First-principles data

At the r2SCAN level, monazite-type lead(II) chromate (remark: without LO-TO splitting) shows a highest-frequency Γ mode without LO–TO splitting of 925 1/cm. In the lab, it shows a highest zone-centre phonon of 879 cm⁻¹ (295 K, Raman scattering).
At the r²SCAN+rVV10 level, ikunolite (Bi4S3) (remark: without LO-TO splitting) shows a highest-frequency Γ mode without LO–TO splitting of 242 1/cm.
According to r2SCAN, hexagonal CaCuP (P6_3/mmc, #194) (remark: without LO-TO splitting) has a highest-frequency Γ mode without LO–TO splitting of 301 1/cm.
According to r²SCAN+rVV10, cubic Tl2TeCl6 (Fm-3m, #225) (remark: has imaginary modes; without LO-TO splitting) has a highest-frequency Γ mode without LO–TO splitting of 305 1/cm.